Simulation summary

## Al3BNP3 (space group Cm), at 4 GPa
PBEsol results
calculated bandgap energy: 0.00 eV

## Ga2CoNb (space group P4/mmm), -2% uniaxial strain along [100]
r²SCAN results
calculated bandgap energy: 0.00 eV

## InZnPtBa (space group Cm)
SG4 results
calculated bandgap energy: 0.00 eV

## ZnIn (space group I41/amd)
HSEsol results
calculated bandgap energy: 0.00 eV

## Nb8TeS3 (space group I4mm)
HSE06+D3(BJ) results
calculated bandgap energy: 0.00 eV

## dihafnium silicide (space group I4/mcm), -1.2% biaxial strain in the (001) plane
HSEsol results
calculated bandgap energy: 0.00 eV

## SnGaZn2Au4La2 (space group C222)
HSE03 results
calculated bandgap energy: 0.00 eV

## MgKRbH4 (space group I4mm), at 20 GPa
PBE0 results
calculated bandgap energy: 5.63 eV

## AuZrBeLi (space group F-43m)
WC+SOC results
calculated bandgap energy: 0.76 eV

## MgCdZnTe3 (space group Cm)
r2SCAN+rVV10 results
calculated bandgap energy: 1.54 eV

## HfSnGe2O7 (space group C2)
PBEsol results
calculated bandgap energy: 2.83 eV

## Al3In2N5 (space group I-4m2)
r2SCAN0 results
calculated bandgap energy: 3.66 eV

## Al4Ti2Ta (space group I4/mmm)
WC results
calculated bandgap energy: 0.00 eV

## Pb6ZnS2Se5 (space group R3m)
MS-PBEl results
calculated bandgap energy: 0.93 eV

## LiNbIrIn (space group F-43m)
HSE06 results
calculated bandgap energy: 1.13 eV

## PbHgSe2 (space group P-4m2)
HSE06 results
calculated bandgap energy: 0.76 eV

## ZrCd2O4 (space group Imma)
HISS results
calculated bandgap energy: 3.82 eV

## In2Zn2O5 (space group R3m)
r²SCAN results
calculated bandgap energy: 1.31 eV
lab value: In2Zn2O5 (phase not stated): band gap 2.9 eV (3.6e+20 carriers per cm³)

## BiGaMg2O6 (space group R3)
QSGW results
calculated bandgap energy: 3.89 eV

## ZnInAs2 (space group P2/m)
HSE03 results
calculated bandgap energy: 0.00 eV

## L12 titanium trialuminide (space group Pm-3m), +3% shear strain between [110] and [001]
HSE06 results
calculated bandgap energy: 0.00 eV
lab value: unstrained TiAl3 (phase not stated): band gap 0 eV (metallic, no gap)

## Al2Mn (space group P4/mmm)
v2-sregTM results
calculated bandgap energy: 0.00 eV

## MoVZr (space group P3m1), on the lattice of ZrNbMo
PBEsol results
calculated bandgap energy: 0.00 eV

## TlMoOCl4 (space group C2), +1.5% biaxial strain in the (100) plane
vdW-DF-C09 results
calculated bandgap energy: 0.00 eV

## Sc3Se2S (space group Cmcm)
r2SCAN+rVV10 results
calculated bandgap energy: 0.00 eV

## pyrochlore-type scandium disilicate, -2% biaxial strain in the (111) plane
HSE06 results
calculated bandgap energy: 5.59 eV

## magnesium metastannate (space group R32)
B3PW91 results
calculated bandgap energy: 4.32 eV
lab value: MgSnO3 (phase not stated): optical gap 3.38 eV (film, direct allowed, spray-deposited from 1:1 Mg:Sn solution, annealed at 500 C, Tauc plot)

## cubic cesium cadmium chloride (space group Pm-3m)
GW (G₀W₀@LDA) results
calculated bandgap energy: 3.58 eV
lab value: CsCdCl3 (P63/mmc): optical gap 4.75 eV (optical absorption)

## AlB2N3 (space group I-4m2), at 3 GPa
PBEsol0 results
calculated bandgap energy: 5.20 eV

## wurtzite CdO (space group P63mc)
PBE0 results
calculated bandgap energy: 1.76 eV
lab value: CdO (Fm-3m): optical gap 2.3 eV (direct)

## Al5Mn (space group P-62m), +1.5% biaxial strain in the (0001) plane, other dimensions held
MN12-SX results
calculated bandgap energy: 0.00 eV

## wolframite-type GaTaO4 (space group P2/c), -0.5% uniaxial strain along [100]
PBEsol results
calculated bandgap energy: 3.51 eV
lab value: unstrained GaTaO4 (P2/c): band gap 4.61 eV (powder, diffuse reflectance)